formula, space group, case, functional, remark, result, observed
PbS, -, two-dimensional (2D) nanosheet, hybrid DFT (HSE06), -, computed lowest direct bandgap 2.204 eV, -
Nb5MoN6, "P-6m2, No. 187", +1.6% biaxial strain in the (0001) plane, DFT (PBEsol), -, relative change in the (0001) interplanar spacing -0.601 %, -
CdPb3S2Te2, "Cmm2, No. 35", -, DFT (r2SCAN), -, formation energy from the elements -0.51 eV per atom, -
zircon-type LuVO4, -, +3% uniaxial strain along [001], DFT (PBE), -, average lateral strain -0.880 %, -
AcN, "P6_3mc, No. 186", +0.75% biaxial strain in the (0001) plane, DFT (r2SCAN), -, unit-cell parameter a 4.319 Å; c-axis length 6.190 Å; density 8.007 g/cm^3; average nearest-neighbor distance ⟨d_NN⟩ 2.551 Å; shortest N–neighbor distance in the first coordination shell 2.551 Å; first-shell N bond distance (max.) 2.552 Å, -
TiSiO4, "Pmc2_1, No. 26", -, MACE-MPA-0 (machine-learned potential), -, V/N 18.0 Å³/atom, -
KAgTa2O6, "R32, No. 155", -, DFT (PBEsol), doubtful, harmonic mean of the directional hole effective masses 5.001 m_e, -
Gd2GeSi, "Amm2, No. 38", -0.8% biaxial strain in the (001) plane, DFT (PBEsol), -, D(E) averaged from about 0.2 eV below to about 0.2 eV above E_F 0.666 states/eV per atom; average band velocity magnitude at E_F 3.360 10⁵ m/s; spin polarization near the Fermi level -24.22 %; max. atomic spin moment m_s 6.885 μ_B; E_strain 1.941 meV atom⁻¹; direction-averaged in-plane stress σ_ip (positive for tension) -1.614 GPa, -
cubic CsPbF3, "Pm-3m, No. 221", -, DFT (PBE), -, unit-cell parameter a 4.899 Å; density 5.607 g/cm^3; average nearest-neighbor distance ⟨d_NN⟩ 2.653 Å; minimum distance from Pb to any other atom 2.450 Å, "a = 4.81 Å (perovskite, high-temperature form), density 6 g/cm³"
HfSSe, "P3m1, No. 156", -, r²SCAN+D3(BJ), -, elastic modulus C13 8.29 GPa; elastic modulus C33 37.11 GPa; elastic modulus C44 10.33 GPa; Poisson's ratio (Hill) 0.217, -
TiSi6C7, "R3m, No. 160", -1.5% uniaxial strain along [0001], DFT (PBEsol), -, electron effective mass 1.01 m_e, -
YTe3, "Cmcm, No. 63", +4.5% shear strain between [010] and [001], DFT (LDA), -, D(E) averaged from about 0.2 eV below to about 0.2 eV above E_F 0.246 states/eV per atom, -
CuPt-ordered In2AsSb, -, -, PET-MAD-S 1.6 (machine-learned potential), -, formation energy from the elements -0.28 eV per atom, -
Pb2HfZrO6, "R3m, No. 160", -, MACE-MPA-0 (machine-learned potential), -, incompressibility 126 GPa, -
TlPbI3, "Cmcm, No. 63", +3% shear strain between [001] and [100], HSEsol, -, computed band gap 2.81 eV, unstrained TlPbI3 (Cmcm): band gap 2.25 eV (single crystal)
MgZn3O4, "Amm2, No. 38", -, DFT (r2SCAN), -, electron effective mass 0.25 m_e, -
Al4B4P5As3, P3m1, -, hybrid DFT (HSE06), -, computed band gap 0.55 eV, -
AlGa5Se6, -, two-dimensional (2D) nanosheet, PET-MAD-S 1.6+D3(BJ) (machine-learned potential), -, lowest zone-centre optic mode frequency (negative when imaginary) 55.18 1/cm, -
YScGaN3, "Cm, No. 8", "+4.5% biaxial strain in the (001) plane, other dimensions held", DFT (PBEsol), -, average nearest-neighbor distance ⟨d_NN⟩ 2.164 Å; shortest N–neighbor distance in the first coordination shell 1.961 Å; first-shell N bond distance (max.) 2.823 Å, -
BaSr2Ru3O9, "Cmmm, No. 65", -, SevenNet-l3i5 (machine-learned potential), -, V/N 12.9 Å³/atom, -
Rb2CrW5O18, "Cmmm, No. 65", -, PBE+U, -, V/N 14.3 Å³/atom, -
BaSrZrSnO6, "F-43m, No. 216", "+2.4% biaxial strain in the (001) plane, other dimensions held", DFT (PBEsol), -, E_strain 18.00 meV atom⁻¹; direction-averaged in-plane stress σ_ip (positive for tension) 8.212 GPa, -
Th2Ag, "I4/mcm, No. 140", -, DFT (PBEsol), -, V/N 26.8 Å³/atom, volume 28.06 Å³/atom (diffraction)
KLuS2, "R-3m, No. 166", +3% biaxial strain in the (10-10) plane, DFT (r2SCAN), -, computed band gap 2.65 eV, "KLuS2 (R-3m): optical gap 4.03 eV (at room temperature, by photoluminescence excitation, on Eu-doped single-crystalline platelets)"
As2Te3, -, "sheet, +1.6% biaxial strain in its plane", PBE+D3, -, lowest zone-centre optic mode frequency (negative when imaginary) 37.35 1/cm, -
W2CSi, "R-3m, No. 166", at 1.5 GPa, DFT (PBEsol), -, V/N 12.5 Å³/atom, -
Ni3AgZn4, "Cmmm, No. 65", -, PET-OMat-S (machine-learned potential), -, V/N 13.0 Å³/atom, -
GeSb2SeTe3, "Imm2, No. 44", -, DFT (LDA), -, formation energy from the elements -0.02 eV per atom, -
CoCuAl, "Imma, No. 74", -, DFT (PBEsol), -, D(E) averaged from about 0.2 eV below to about 0.2 eV above E_F 0.594 states/eV per atom; spin polarization near the Fermi level -24.83 %; max. atomic spin moment m_s 1.042 μ_B, -
Zr4CSb4, "I4/mmm, No. 139", -, DFT (PBEsol), -, density 5.335 g/cm^3; average nearest-neighbor distance ⟨d_NN⟩ 2.635 Å; unit-cell parameter a 4.555 Å; c-axis length 25.92 Å; average distance from the Sb site to its first coordination shell 3.002 Å, -
NaInBr4, "P3m1, No. 156", -, DFT (LDA), -, elastic modulus C44 14.30 GPa, -
Na2TaNbO6, R3, -1% biaxial strain in the (0001) plane, DFT (r2SCAN), -, V/N 11.7 Å³/atom, -